Simulation summary

[r²SCAN] tetragonal strontium nickel molybdate: formation energy from the elements = -2.54 eV atom⁻¹ [experiment: formation enthalpy = -2418 kJ/mol (powder, 298.15 K, drop solution calorimetry)]
[r²SCAN] Sc4AsSe3 (Pm-3m): formation energy from the elements = -1.78 eV atom⁻¹
[r2SCANh] monoclinic Cu2ZnSiTeSe3 (Cm, monoclinic): formation energy from the elements = -0.47 eV atom⁻¹
[r²SCAN] orthorhombic ScIr2B2 (Fddd, orthorhombic): formation energy from the elements = -0.72 eV atom⁻¹
[r²SCAN] rhombohedral Zr2AsS (R3m, rhombohedral): formation energy from the elements = -1.43 eV atom⁻¹
[r²SCAN] tetragonal SrPd4P2 (P42/mnm, tetragonal): formation energy from the elements = -0.76 eV atom⁻¹
[r2SCAN+rVV10] Cu2HgSiS4 (Pmn21): formation energy from the elements = -0.50 eV atom⁻¹
[r²SCAN] Zr2TiC3 (P-3m1): formation energy from the elements = -0.94 eV atom⁻¹
[r²SCAN] triclinic CsGeTaS5 (P-1, triclinic): formation energy from the elements = -1.03 eV atom⁻¹
[r²SCAN] monoclinic Th3IrTe2 (C2/m, monoclinic): formation energy from the elements = -1.32 eV atom⁻¹
[HSEsol] Pb2TeBr2 (Pnma): formation energy from the elements = -0.74 eV atom⁻¹
[r2SCAN+rVV10] rock-salt terbium monotelluride: formation energy from the elements = -1.56 eV atom⁻¹ [experiment: formation enthalpy = -340 kJ/mol (powder, 298 K, EMF of concentration cells)]
[r2SCAN+rVV10] trigonal Li2TiAs2 (P-3m1, trigonal): formation energy from the elements = -0.84 eV atom⁻¹
[r²SCAN] orthorhombic VNi2P3 (Pmc21, orthorhombic): formation energy from the elements = -0.59 eV atom⁻¹
[r²SCAN] rhombohedral Sr6MgZr(BO3)6 (R-3, rhombohedral): formation energy from the elements = -3.09 eV atom⁻¹
[r²SCAN] LiTa3O8 (C2/c): formation energy from the elements = -3.04 eV atom⁻¹
[r²SCAN] orthorhombic Co7Ni2 (Cmcm, orthorhombic): formation energy from the elements = 0.00 eV atom⁻¹
[r2SCAN+rVV10] monoclinic NiV2Se4 (C2/m, monoclinic): formation energy from the elements = -0.81 eV atom⁻¹
[r²SCAN] Ca2CeO4 (Pbam): formation energy from the elements = -3.39 eV atom⁻¹
[r²SCAN] monoclinic ruthenium monophosphide (P21/c, monoclinic): formation energy from the elements = -0.63 eV atom⁻¹
[r²SCAN] Hf3Co8Cu (R3m): formation energy from the elements = -0.20 eV atom⁻¹
[r2SCAN+rVV10] delafossite LaCuO2 (R-3m, rhombohedral): formation energy from the elements = -2.52 eV atom⁻¹
[r²SCAN] Rb2PdP2 (Cmcm): formation energy from the elements = -0.63 eV atom⁻¹
[r²SCAN] monoclinic Hf3C2O (C2/m, monoclinic): formation energy from the elements = -1.67 eV atom⁻¹